DFT results

tetragonal Hg<sub>2</sub>MgSTe<sub>2</sub> (I-4m2, #119), (110) biaxial strain, ε = +1% by PET-OMat-S (machine-learned potential) → energy relative to the unstrained cell 0.659 meV/atom, mean in-plane stress, positive in tension 0.322 GPa
YbNiIn2 (Cmcm), -3% uniaxial strain along [010] by PBEsol → volume 19.9 Å³/atom [experimental value: unstrained YbNiIn2 (Cmcm): volume = 21.08 Å³/atom (diffraction)]
monoclinic W<sub>2</sub>RhNi<sub>8</sub> (C2/m, #12) by PBEsol → density of states within about 0.4 eV of the Fermi level 0.966 states/eV per atom
Sn9Si7 (P3m1), at 6 GPa by PBEsol → volume 25.3 Å³/atom